Calculated properties

Compound; Symmetry; System; Functional; Remark; Volume [Å³/atom]; experiment
LaPd2Ge2; I4/mmm, No. 139; at p = 8 GPa; DFT (LDA); -; 18; -
titanium aluminum carbide 312 MAX phase; -; -; MACE-MPA-0 (machine-learned potential); -; 13; -
ordered In0.5Ga0.5Bi; P-4m2, No. 115; -; DFT (PBEsol); -; 27; -
ordered HgSe0.25Te0.5S0.25; Aem2, No. 39; -2.25% equibiaxial strain in (001); Stillinger-Weber (force field); -; 29; -
ordered InSe0.75S0.25; P3m1, No. 156; -; SevenNet-l3i5+D3(BJ) (machine-learned potential); -; 29; -
potassium hexafluorocobaltate(III); Fm-3m, No. 225; +1.5% equibiaxial strain in (001); MACE-MPA-0 (machine-learned potential); -; 18; -
MgNb2O6; P21212; -; SevenNet-0+D3(BJ) (machine-learned potential); -; 12; MgNb2O6 (Pbcn): volume 11.31 Å³/atom (diffraction)
CuCo2InO4; C2/m; -1% biaxial strain in the (001) plane; DFT (PBEsol); -; 11; -
Sr2GaVO6; P4/mmm, No. 123; -; PET-OMat-S (machine-learned potential); -; 12; -
ordered In0.5Ga0.5AlO3; Cm, No. 8; -; MACE-MPA-0 (machine-learned potential); -; 11; -
Li2Cr3SbO8; R-3m, No. 166; -; PBE+U; -; 11; -
ScZnAlO4; R3m, No. 160; -; DFT (LDA); -; 10; -
Co2TaO4; Imma, No. 74; -; DFT (PBE); -; 11; -
PtCoOSe; R3m, No. 160; -; vdW-DF-C09; -; 14; -
ordered Ta2.5Nb0.5Sb; P-4m2, No. 115; +2% equibiaxial strain in (001); DFT (r2SCAN); -; 19; -
TaNbC2; P-3m1; -; DFT (PBEsol); -; 11; -
TaNbO4; Cmmm; at 10 GPa; DFT (r2SCAN); -; 11; -
Hf2ZrTiO8; Cm; -; DFT (PBEsol); -; 13; -
GeC; P3m1; -; r2SCAN+D3(BJ); -; 12; -
ordered W0.25Mo0.75N; P2/m, No. 10; -; DFT (PBEsol); -; 10; -
AgVSe2; R-3m, No. 166; -; PET-OMat-S (machine-learned potential); not the ground state; 20; -
zinc metasilicate; C2/m, No. 12; -; MACE-MPA-0+D3(BJ) (machine-learned potential); -; 11; ZnSiO3 (C2/c): volume 11.05 Å³/atom (diffraction)
La4N2O3; P-6m2, No. 187; at p = 1.5 GPa; DFT (PBE); -; 18; -
Hf5ZrN6; P-6m2; at 8 GPa; DFT (PBEsol); -; 11; -